With r²SCAN, corrected for spin-orbit coupling, we obtain for SbO2 (Pna21) a ΔHf of -1.48 eV/atom. Experimentally, SbO2 (Pna21) has a formation enthalpy of -907.5 kJ/mol for Sb2O4 (cervantite, 298.15 K).

Calculations on cubic Fe3O4 with rev-vdW-DF2 yield a ΔHf of -1.40 eV/atom. As measured, it has a formation enthalpy of -1118.4 kJ/mol, or -1.6559 eV/atom (magnetite, α, 298 K).

Calculations on CdI2-type ZrSe2 with LDA yield a ΔHf of -1.35 eV/atom.

Calculations on c-Zr3N4 (I-43d) with r²SCAN+D3 yield a ΔHf of -1.82 eV/atom.

With PBE, we obtain for heazlewoodite (Ni3S2) a ΔHf of -0.37 eV/atom. As measured, it has a formation enthalpy of -216 kJ/mol (298 K).

Calculations on CsYCdSe3 (Cmcm) with PBE yield a ΔHf of -1.39 eV/atom.

With r²SCANh, we obtain for cubic NiO a ΔHf of -1.48 eV/atom. In the lab, NiO (Fm-3m) shows a formation enthalpy of -239.7 kJ/mol (298.15 K).

Calculations on chalcopyrite AgFeSe2 (I-42d) with r²SCAN0 yield a ΔHf of -0.52 eV/atom.

With HSE06+D3, we obtain for BaSnS2 (P21/c) a ΔHf of -1.53 eV/atom.

With HSE06, we obtain for cubic Laves phase LaPt2 a ΔHf of -1.21 eV/atom.

Calculations on α-Mn2O3 (Pbca) with BEEF-vdW yield a ΔHf of -1.74 eV/atom. Measurements on it find a formation enthalpy of -958 kJ/mol (orthorhombic).

Calculations on C15 GdRh2 (structure relaxed at the r²SCAN level) with RPA yield a ΔHf of -0.70 eV/atom. Experimentally, it has a formation enthalpy of -196 kJ/mol (give or take 0.017, by direct synthesis calorimetry).

Calculations on Cs2SnI6 (Fm-3m) with LAK yield a ΔHf of -1.01 eV/atom.

Calculations on LuFe2O4 (R-3m) with MS2 yield a ΔHf of -2.08 eV/atom.

Calculations on Ba2CoWO6 (Fm-3m) with HSE06 yield a ΔHf of -2.52 eV/atom.

Calculations on A15 V3Ir (Pm-3n) with PET-OMat (a learned potential that was trained on PBE), at its own relaxed structure and not DFT's yield a ΔHf of -0.50 eV/atom.

With r²SCAN+D3, we obtain for RuSe2 (Pa-3) a ΔHf of -0.56 eV/atom. When RuSe2 (Pa-3) is measured, the formation enthalpy is -175.3 kJ/mol (298 K).

With HSE06, we obtain for KV4O10 (Cmcm) a ΔHf of -2.41 eV/atom.

With r2SCAN, we obtain for CoCO3 (R-3c) a ΔHf of -1.39 eV/atom. In the lab, it shows a formation enthalpy of -702.5 kJ/mol, or -1.456 eV/atom (hexagonal, 298 K).

Calculations on hambergite (Be2(BO3)(OH)) with r²SCAN0 yield a ΔHf of -2.58 eV/atom.

Calculations on CoP2 (P21/c) with r²SCAN+rVV10 yield a ΔHf of -0.54 eV/atom.

With rev-vdW-DF2, we obtain for L12 LiAl3 a ΔHf of -0.12 eV/atom.

Calculations on chalcopyrite AgInS2 (I-42d) with revTPSS yield a ΔHf of -0.35 eV/atom.

Calculations on GdNi (Cmcm) with PBE+D3 yield a ΔHf of -0.41 eV/atom. In experiments on it, the formation enthalpy is -60.6 kJ/mol (powder, direct synthesis calorimetry).

Calculations on rhombohedral perovskite CsGeI3 with HSE06, corrected for spin-orbit coupling yield a ΔHf of -0.89 eV/atom.

Calculations on BiPS4 (Ibca) with PBE yield a ΔHf of -0.31 eV/atom.

With r²SCAN0, we obtain for La10OSe14 (I41/acd) a ΔHf of -2.62 eV/atom.

Calculations on Cr2O3 (R-3c) with optB88-vdW yield a ΔHf of -2.25 eV/atom. In experiments on it, the formation enthalpy is -1139.7 kJ/mol (298 K).

With PBE, we obtain for pyrochlore La2Hf2O7 (Fd-3m) a ΔHf of -3.53 eV/atom.

Calculations on Pt2B (P63/mmc) with HSE06+D3 yield a ΔHf of -0.22 eV/atom.

With SCAN, we obtain for MoI2 (Cmce) a ΔHf of -0.42 eV/atom. When MoI2 (Cmce) is measured, the formation enthalpy is -105 kJ/mol.

Calculations on KB3O5 (P21/c) with r²SCAN+D4 yield a ΔHf of -2.60 eV/atom. Experimentally, K2B6O10 (phase not stated) has a formation enthalpy of -1107.4 kcal/mol, or -2.6679 eV/atom (polycrystal, 298 K, solution calorimetry).